Simulation summary

Calculations on CaInF6 in Fm-3m, no. 225 (-1.5% biaxial strain in the (001) plane) with MACE-MPA-0 (machine-learned potential) yield a volume of 21.5 Å³/atom.
With DFT (r2SCAN), we obtain for tin carbide in P21/m, no. 11 (at 2.5 GPa) an average DOS within approximately ±0.2 eV of the Fermi level of 0.293 states/eV per atom.
With DFT (r2SCAN), we obtain for TiRh4Zn2Ge in P4/mmm, no. 123 (P4/mmm order with 67% unlike pairs) an a of 4.260 angstrom, a c-axis lattice parameter of 6.007 angstrom, a density ρ of 10.10 g cm⁻³ and a mean nearest-neighbour (NN) spacing of 2.599 angstrom.
With BEEF-vdW, we obtain for Pt4Ni5 in I4/mmm, no. 139 a net magnetization of 0.52 μB/atom.
With DFT-PBEsol, we obtain for Hf3WN6 in Cmc21 a volume of 11.9 Å³/atom.
With revTPSS, we obtain for B4N2PAs in P3m1, no. 156 an average DOS within approximately ±0.2 eV of the Fermi level of 0.076 states/eV per atom.
With B3PW91, we obtain for B4PAsSb2 in Amm2, no. 38 (at 1 GPa) a computed Eg (direct) of 1.802 eV.
Calculations on Cs2RbLaF6 in Fm-3m, no. 225 with BLYP yield a heat of formation of -3.60 eV atom⁻¹.
Calculations on Li4NCl in R-3m, no. 166 (+3% biaxial strain in the (10-10) plane) with optB88-vdW yield a volume of 13.1 Å³/atom.
With DFT (LDA), we obtain for UPd2Si2 in I4/mmm, no. 139 (+3.6% biaxial strain in the (001) plane) (remark: doubtful: the result may have an error that comes from the set-up or the analysis) a max. atomic spin moment ms of 1.841 Bohr magnetons. As measured, unstrained UPd2Si2 (ThCr2Si2 type, I4/mmm) has an ordered moment of 2 μB (for U).
With DFT-PBEsol, we obtain for Li2NaTa3O9 in P-3m1, no. 164 an electron effective mass m* of 0.41 m₀.
With hybrid DFT (HSE06), we obtain for Fe2GaC in P-6m2 (-2% biaxial strain in the (10-10) plane) a net magnetization of 0.00 μB/atom.
Calculations on GaAl2Sb3 in P3m1, no. 156 with DFT-PBEsol yield a modulus of rigidity (Hill average) of 29.40 GPa, a Hill Young's modulus EH of 74.63 GPa, an elastic modulus C11 of 97.34 GPa, an elastic modulus C12 of 36.79 GPa and an elastic modulus C13 of 25.86 GPa.
Calculations on orthorhombic copper germanium selenide in Imm2, no. 44 with BEEF-vdW yield an average DOS within approximately ±0.2 eV of the Fermi level of 0.145 states/eV per atom.
With DFT-PBEsol, we obtain for RhSnTe in P21/c, no. 14 an onset energy of strong light absorption (abs. coeff. 10/μm) of 0.862 eV, a R(589 nm) of 52.85 %, a n(589 nm) of 4.597, an absorption index k at 589 nm of 2.770, a n(193 nm) of 1.223 and an absorption index k at 193 nm of 2.268.
Calculations on BaRu3Cu2 in P6/mmm, no. 191 with MACE-MPA-0 (machine-learned potential) yield a volume of 18.0 Å³/atom.
With DFT-PBEsol, we obtain for zinc selenide in P42/mnm, no. 136 (+1.5% biaxial strain in the (100) plane) a mh* (harmonic average over directions) of 0.298 m₀, an elastic strain energy of 2.164 meV/atom and a mean in-plane stress (negative in compression) of 1.108 GPa. As measured, unstrained ZnSe (zincblende, F-43m) has a hole mass of 0.6 m_e.
With DFT (r2SCAN), we obtain for SrNbF6 in Fm-3m, no. 225 (-1.2% uniaxial strain along [110]) a density ρ of 2.888 g cm⁻³, a mean nearest-neighbour (NN) spacing of 2.034 angstrom, a d_min(F–first shell) of 1.980 angstrom, a longest center-to-vertex distance in the F coordination polyhedron of 1.981 angstrom and an average lateral strain of 0.532 %.
With MACE-MPA-0 (machine-learned potential), we obtain for Ni7Sn in Fm-3m, no. 225 (at 4.5 GPa) a volume of 11.6 Å³/atom.
With DFT-PBEsol, we obtain for IrCu3Al6 in P3m1, no. 156 an average DOS within approximately ±0.2 eV of the Fermi level of 0.183 states/eV per atom.
Calculations on CsCl-type yttrium phosphide with DFT-PBEsol yield a volume of 20.2 Å³/atom. Measurements on YP (Fm-3m) find a volume of 22.69 Å³/atom (diffraction).
With DFT (r2SCAN), we obtain for VRhCoIr in Pmmm, no. 47 a volume of 12.7 Å³/atom.
With evGW@r2SCAN, we obtain for chalcopyrite copper gallium sulfide a computed Eg of 2.09 eV. In the lab, it shows a band gap of 2.43 eV (chalcopyrite, direct).
Calculations on HfTaW2Si4C8 in Cm, no. 8 with DFT-PBEsol yield a computed Eg of 0.00 eV.